First-principles data

## UBC (Cmcm), neutral B vacancy, 24-atom cell, from the pure elements
PET-MAD-S 1.6 (machine-learned potential) results
energy of formation: 2.55 eV

## La4Pt3Zn (Pmm2), Cd substituting for Zn, 1 in 4
r2SCAN results
lattice parameter a: 4.018 angstrom
cell parameter along the b axis: 4.625 angstrom
unit cell dimension c: 11.22 angstrom
mean distance between the dopant and its 9 nearest neighbours: 3.173 angstrom
relative variation of the volume per atom: 0.782 %

## Y3TaO7 (yttrium tantalum oxide) (P-1), Cl substitutional on O (site 1 of 7), 1 in 28
HSE06 results
lattice parameter a: 6.316 angstrom
cell parameter along the b axis: 6.544 angstrom
unit cell dimension c: 7.559 angstrom
average distance from the dopant site to its nearest neighbor: 2.513 angstrom
relative variation of the volume per atom: 2.080 %

## Sn2PtS2Se4 (Cm)
rev-vdW-DF2 results
formation enthalpy: -0.41 eV per atom

## Mg-Sc-Au compound MgSc2Au2 (P4/mbm), (100) face, 7.6 Å film
r2SCAN+D3(BJ) results
specific surface energy: 1.81 J m-2

## post-perovskite calcium iridate, (110) face, 12.1 Å film
r2SCAN results
remark: doubtful
maximum site-projected spin moment: 0.562 μB

## InGa5AlP7 (indium gallium aluminum phosphide) (Imm2)
HSE06 results
calculated widest DOS gap near the Fermi level EF: 2.117 eV
calculated energy gap between occupied and unoccupied states: 2.117 eV

## Sr-Ag-In compound SrAg2In5, (010) surface slab, about 12 Å thick (on the ordered crystal's own axes), with Pb for the outermost In
HSE06 results
calculated Eg: 0.00 eV

## CaY2Se4 (Imma), P substituting for Se (4-fold site), 1 in 32
PET-OMat-S (machine-learned potential) results
substitutional energy: 2.39 eV

## Ga2GeS (I-42d)
PBEsol results
C33: 97.06 GPa
C44: 43.37 GPa
polycrystalline Poisson's ratio ν (Hill average): 0.277
longitudinal sound speed in the polycrystalline material: 4.890 km/s
polycrystalline shear wave velocity: 2.716 km/s
Debye temperature ΘD from the average sound velocity: 320.4 K

## Cd5Sn3Se8 (cadmium tin selenide) (R-3m), neutral Cd monovacancy (site 2 of 3), 32-atom cell
r2SCAN results
avg. 1NN radial relaxation around the defect (+ outward, − inward): 0.078 angstrom
maximum host-atom displacement Δr_max: 0.100 angstrom

## Ti-V-Al compound TiVAl2 (I4/mmm), (100) face, 7.7 Å film
HSE06 results
remark: doubtful: it includes the strain energy of another functional's geometry
specific surface energy: 1.95 J m-2

## Mo5WFe2S8 (P1)
MACE-MPA-0 (machine-learned potential) results
volume per atom: 17.2 Å^3/atom

## Ti-Co-Sn compound TiCo2Sn (P4/mmm)
PBEsol results
formation enthalpy: -0.27 eV per atom
measured: TiCo2Sn (Fm-3m): formation enthalpy -154 kJ/mol (powder, 298 K, high-temperature direct synthesis calorimetry)

## CdZnS2 (cadmium zinc sulfide) (P-4m2)
HSE06 results
calculated widest DOS gap near the Fermi level EF: 2.530 eV
calculated energy gap between occupied and unoccupied states: 2.530 eV

## Ca-Pd-Au-In compound Ca2PdAu3In2 (P3m1), Na substitutional on Ca (14-fold site), 1 in 8
r2SCAN+SOC results
remark: doubtful: it includes the strain energy of another functional's geometry
substitutional energy: 1.52 eV

## Sr-Co-Ga compound SrCo2Ga2 (I4/mmm), (100) face, 8.3 Å film
PBEsol results
remark: doubtful
density of states N(E) averaged over approximately EF ± 0.2 eV: 1.089 states/eV per atom
spin polarization near EF: -41.22 %

## Mg-Ir-Cu compound Mg4IrCu (P4/mmm), neutral Mg-on-Cu antisite, 24-atom cell, from the pure elements
AM05 results
remark: doubtful: it includes the strain energy of another functional's geometry
energy of formation: 0.56 eV

## α-molybdenum diboride, Se substitutional on B, 2.78% Se
MS1 results
density of states N(E) averaged over approximately EF ± 0.4 eV: 0.411 states/eV per atom

## epsilon-cobalt monosilicide, Ni substitutional on Si, 1 in 16
r2SCAN+rVV10 results
remark: doubtful: the moment doesn't fit the electron count, so bands are partly filled on this k-mesh
total spin moment ms of the cell: 5.556 μB
maximum site-projected spin moment: 0.736 μB

## Sr4HfCoO8 (strontium hafnium cobalt oxide) (Cmmm), neutral Sr monovacancy (site 1 of 2), 28-atom cell, from the pure elements
r2SCAN results
energy of formation: 7.95 eV

## Ba-Ag-In compound Ba4AgIn (P4/mmm), (101) face, 15.9 Å film
HISS results
WF: 2.27 eV

## 3R-LaCuO2, Mo substitutional on Cu, 1 in 8
HSE06 results
substitutional energy: 2.47 eV

## Sr2CaSe3 (Cmcm)
HSE06 results
volume per atom: 29.5 Å^3/atom

## KGaSe2 (potassium gallium selenide) (C2/c), (001) face, 5.4 Å film
r2SCAN+rVV10 results
conduction band minimum below the vacuum level: 2.38 eV

## La2ScAlO6 (lanthanum scandium aluminum oxide) (P21/c), Pb substitutional on Al, 1 in 4
r2SCAN results
total spin moment ms of the cell: 1 μB
maximum site-projected spin moment: 0.217 μB

## L21 TiCo2Al, (110) face, 4.1 Å film
PBEsol+SOC results
WF: 4.42 eV

## infinite-layer CaCuO2, Sn substitutional on Cu, 12.5% Sn
HSE06 results
density of states N(E) averaged over approximately EF ± 0.4 eV: 0.073 states/eV per atom

## Ag-Au-Sn compound AgAuSn (F-43m), neutral Sn-on-Ag antisite, 24-atom cell, from the pure elements
HSE06 results
remark: doubtful: it includes the strain energy of another functional's geometry
energy of formation: -0.30 eV

## Pt-Co-Ni-Al compound Pt2Co3Ni2Al7 (P2/m)
HSE12 results
magnetic moment per atom: 0.32 μ_B/atom

## Ru-Al compound RuAl2 (Fddd), Zn substitutional on Ru, 1 in 8
PET-OMat-S (machine-learned potential) results
substitutional energy: 3.07 eV

## SrS2O (Aea2)
PBEsol results
remark: doubtful: the cell and its end members may not have kept one structure
enthalpy of mixing ΔH_mix from the Aea2 end members SrS3 and SrO3: 97.35 meV atom⁻¹